Calculated properties

cubic ordered InP0.25As0.75 (P-43m) (uniaxially strained by -0.8% along [111]) was studied in PET-OMAD-S (machine-learned potential) (remark: without LO-TO splitting), where its highest Γ-point phonon frequency equals 300 cm⁻¹. Within WC, γ-Si3N4 (Fd-3m) (P = 16 GPa) is found to have a calculated energy band gap of 3.40 eV. In experiments on Si3N4 (c (cubic), Fd-3m) at ambient pressure, the band gap is 4.8 eV. orthorhombic ordered Cd0.25Zn0.75Te (Amm2) (uniaxial ε_[001] = +2.4%, ε⊥ = 0) was studied in HSE06@PBE, where its calculated energy band gap equals 1.49 eV. Within PET-OMAD-S (machine-learned potential), WVSn2S8 (C2/m) is found to have a volume per atom of 21.4 Å^3/atom. Within optB88-vdW, cubic ordered Ba0.5Ca0.5TiO3 (Fm-3m) is found to have a calculated lowest direct band-gap energy E_dir of 1.834 eV. hexagonal LiI was studied in PET-MAD-S 1.6 (machine-learned potential) (remark: without LO-TO splitting), where its highest Γ-point phonon frequency equals 310 cm⁻¹. In experiments on LiI (Fm-3m), the highest zone-centre phonon is 144 cm⁻¹ (film, far-infrared transmission). Within PET-MAD-S 1.6 (machine-learned potential), rhombohedral PbSiGe2 (R3m) (remark: without LO-TO splitting) is found to have a highest Γ-point phonon frequency of 371 cm⁻¹. 4H-SiC (P6_3mc) (uniaxially strained by +2.4% along [1-100]) was studied in PBE+D3, where its strain energy per atom equals 8.749 meV/atom and its tension-positive uniaxial stress equals 11.16 GPa.